First-principles data

PBEsol run on CuCd2As2O8 (space group P-1) finished: maximum atom-resolved spin moment = 0.615 Bohr magnetons
HSE06 run on yttrium scandium carbide (Y3ScC2) (space group R-3m) finished: transverse acoustic velocity v_T in polycrystalline form = 3.008 km/s, Θ_D (elastic) = 357.5 K
evGW0@PBEsol run on Rb2Li2MgZnSe4 (space group C222) finished: calculated E_g (direct) = 3.896 eV
HSE06 run on ZrRh intermetallic (space group Pnma) finished: atomic volume = 18 Å³ per atom; vs observed: volume = 19.66 Å³/atom (diffraction)
revM06 run on Al3N2P (space group Imm2), +1.6% isotropic strain within the (001) plane finished: calculated bandgap energy = 2.2 eV
HISS run on ScTaAg intermetallic (space group P4/nmm) finished: density of electronic states g(E) within roughly 0.2 eV on either side of the Fermi level = 0.405 states/eV per atom
MACE-MPA-0 (machine-learned potential) run on strontium platinum arsenide (SrPtAs) (space group P-6m2) finished: atomic volume = 24 Å³ per atom
r²SCAN run on delafossite CuGaO2, [0001] axis strained uniaxially by -0.8% finished: ε_s = 10
LAK run on RuRh2Zn intermetallic (space group I-4m2) (remark: doubtful: it includes the strain energy of another functional's geometry) finished: heat of formation = 0.0 eV/atom
GAM run on NaGeCl3 (space group R3c), +2.25% biaxial strain in the (0001) plane, other dimensions held finished: calculated bandgap energy = 3.9 eV
sX-LDA run on sodium yttrium sulfide (NaYS2) (space group P-3m1) finished: calculated E_g (direct) = 3.495 eV
HSE06 run on cesium rubidium manganese oxide (CsRb2MnO4) (space group I-4), lattice fixed to that of CsRb2ReO4 finished: maximum atom-resolved spin moment = 1.657 Bohr magnetons
PBEsol run on barium lutetium oxide (Ba3Lu2O7) (space group I4/mmm), external pressure of 12 GPa finished: density of electronic states g(E) within roughly 0.4 eV on either side of the Fermi level = 0.637 states/eV per atom
PBEsol run on HfNb3 intermetallic (space group P4/mmm) finished: density of electronic states g(E) within roughly 0.2 eV on either side of the Fermi level = 1.655 states/eV per atom, average electron speed at the Fermi level = 4.324 10⁵ m/s, orientationally averaged unscreened plasma frequency = 7.891 eV, bare in-plane plasma frequency ω_p,ab = 7.765 eV, intraband plasma frequency ω_p (E ∥ c) = 8.136 eV, ρ × λ (directional average) = 4.483 10⁻¹⁶ Ω m²
PET-OMAD-S (machine-learned potential) run on BaMgAsBr (space group P4/nmm), -1% biaxial strain in the (110) plane finished: wavenumber of the lowest-lying optical phonon at the Brillouin zone centre (negative if imaginary) = 46.83 cm^-1
GFN1-xTB (tight binding) run on indium gallium aluminum phosphide (In3Ga2Al2P7) (space group I-4m2) finished: wavenumber of the lowest-lying optical phonon at the Brillouin zone centre (negative if imaginary) = 43.05 cm^-1
r²SCAN run on cesium magnesium cadmium phosphide (Cs2MgCdP2) (space group P-4m2) finished: atomic volume = 30 Å³ per atom
PBEsol run on Sc2RuIr intermetallic (space group P4/mmm) finished: heat of formation = -0.8 eV/atom
HSE06+BSE run on LuO2 (space group C2/m) (remark: doubtful) finished: E_B of the lowest-lying direct exciton = 1.583 eV, lowest dipole-allowed exciton energy = 4.375 eV, refractive index at 589 nm including excitonic effects = 2.023
r²SCAN run on mercury zinc telluride (HgZn2Te3) (space group C2221) finished: orientationally averaged effective hole mass (harmonic average) = 0.173 m₀
HSE06 run on sodium lutetium sulfide (NaLuS2) (space group R-3m), +3% biaxial strain parallel to (0001), zero out-of-plane strain finished: calculated bandgap energy = 3.5 eV
PBEsol run on ZrSi3C4 (space group R3m) finished: atomic volume = 12 Å³ per atom
MACE-MPA-0 (machine-learned potential) run on niobium nickel aluminum germanide (Nb2Ni4Al3Ge3) (space group I4/mmm), external pressure of 5 GPa finished: wavenumber of the lowest-lying optical phonon at the Brillouin zone centre (negative if imaginary) = 76.15 cm^-1
r²SCAN run on YSc2In3Se6 (space group C2/m) finished: atomic volume = 27 Å³ per atom